tetragonal LaCoGe3 in #107 by mBEEF -> DOS near E_F (about ±0.2 eV) 0.352 states/eV per atom
hcp elemental ruthenium in #194, +2% axial strain in the [1-100] direction by EAM (force field) -> mean atomic volume 14.0 Å³/atom; vs measured: unstrained Ru (P63/mmc): volume = 13.55 Å³/atom (diffraction)
monoclinic Ca6Se3O2 in #12, +1% equibiaxial strain in (001) by evGW@r2SCAN -> theoretical energy gap 1.74 eV
cubic HfWCu4 in #216 by HSE -> theoretical energy gap 0.00 eV
SrCuBiTe3 in P21/m by r²SCAN -> softest optical mode frequency at q = 0 (negative if unstable) 31.53 1/cm
monoclinic TaGaB in #11 by DFT-LDA -> DOS near E_F (about ±0.4 eV) 0.359 states/eV per atom
In4As3Bi in P-43m by HSE (remark: doubtful: it includes the strain energy of another functional's geometry) -> E_f -0.26 eV/atom
1T-vanadium(IV) selenide in #164, -2% axial strain in the [0001] direction by rVV10 -> theoretical energy gap 0.00 eV
tetragonal MgHfZrIn3 in #139 by OFR2 -> DOS near E_F (about ±0.4 eV) 0.514 states/eV per atom
cubic K3SbTe4 in #217 by GGA-PBEsol (remark: doubtful: the gap is so narrow that the bands may be inverted) -> CBM effective mass 0.37 m₀
Ga3AlN2P2 in Cm by GGA-PBEsol -> mean atomic volume 15.2 Å³/atom
CrCu5 in Cmmm by HSE (remark: not the ground state) -> magnetic moment per atom 0.74 μB per atom
pseudowollastonite-type strontium metasilicate by DD-r2SCANH -> theoretical energy gap 8.59 eV
orthorhombic CdPb3S2Se2 in #25 by vdW-DF2 -> theoretical energy gap 0.25 eV
trigonal NaLiMgSe2 in #156, cell parameters taken from NaLiMgS2 by PBEsol+D3(BJ) -> theoretical energy gap 2.67 eV
monoclinic Sr2Ni2Ru2Si3Ge in #5, +0.75% equibiaxial strain in (001) by HSE12s+SOC -> DOS near E_F (about ±0.2 eV) 0.242 states/eV per atom, strain energy per atom 1.188 meV atom⁻¹, mean in-plane stress (negative in compression) 1.402 GPa
LaPtSn in P-6m2, -2.4% biaxial strain in the (11-20) plane by GGA-PBEsol (remark: doubtful) -> strain energy per atom 8.806 meV atom⁻¹
Pt2TeSSe2 in C2/m by r2SCAN+D3(BJ) -> DOS near E_F (about ±0.4 eV) 0.236 states/eV per atom, highest phonon frequency at q = 0 for the cell used in the calculation 325.4 1/cm
rhombohedral AlN (aluminium nitride) in #160, under 5 GPa pressure by r²SCAN (remark: without LO-TO splitting) -> ω_max(Γ) 896 1/cm; vs measured: AlN (F-43m): highest zone-centre phonon = 646 cm⁻¹ (film, infrared spectroscopic ellipsometry)
monoclinic PbN3Cl in #11, +2.4% [001] uniaxial strain, lateral dimensions fixed by HSE -> theoretical energy gap 3.82 eV
tetragonal Ru5GeSi4 in #123 by PET-MAD-S 1.6 (machine-learned potential) (remark: without LO-TO splitting) -> ω_max(Γ) 440 1/cm
CsKHgF6 in P3m1 by DFT-LDA (remark: doubtful: it includes the strain energy of another functional's geometry) -> E_f -1.96 eV/atom
cubic In4Co4BiSb3 in #215 by r²SCAN -> E_f 0.08 eV/atom
ZrNiAl-type YPdAl by PET-OMAD-S (machine-learned potential) -> E_f -0.88 eV/atom
monoclinic Ba5Te3SSe in #8, +5.4% [001]/[010] shear strain by GGA-PBEsol (remark: without LO-TO splitting) -> ω_max(Γ) 185 1/cm
LuAu4In in Cmmm by SOGGA11 -> DOS near E_F (about ±0.2 eV) 0.337 states/eV per atom
D022 TaPt3 in I4/mmm by DFT-LDA -> mean atomic volume 15.0 Å³/atom; vs measured: TaPt3 (Pmmn): volume = 15.39 Å³/atom (diffraction)
hexagonal palladium monotelluride, -1.5% axial strain in the [0001] direction by PET-OMat-S (machine-learned potential) -> strain energy per atom 1.404 meV atom⁻¹, axial stress under uniaxial loading (tensile positive) -1.410 GPa
Cu3BiS4 in I-42m by PET-MAD-S 1.6 (machine-learned potential) (remark: without LO-TO splitting) -> ω_max(Γ) 288 1/cm
orthorhombic TiRu in #65 by r2SCAN+rVV10 -> mean atomic volume 14.5 Å³/atom; vs measured: TiRu (Pm-3m): volume = 14.47 Å³/atom (diffraction)
defect stannite zinc indium selenide by MACE-MPA-0 (machine-learned potential) -> E_f -0.61 eV/atom
monoclinic VSnS3Se in #6 by MS0 -> DOS near E_F (about ±0.2 eV) 0.170 states/eV per atom, DOS spin polarization near E_F 61.18 %, largest on-site spin moment 1.242 μB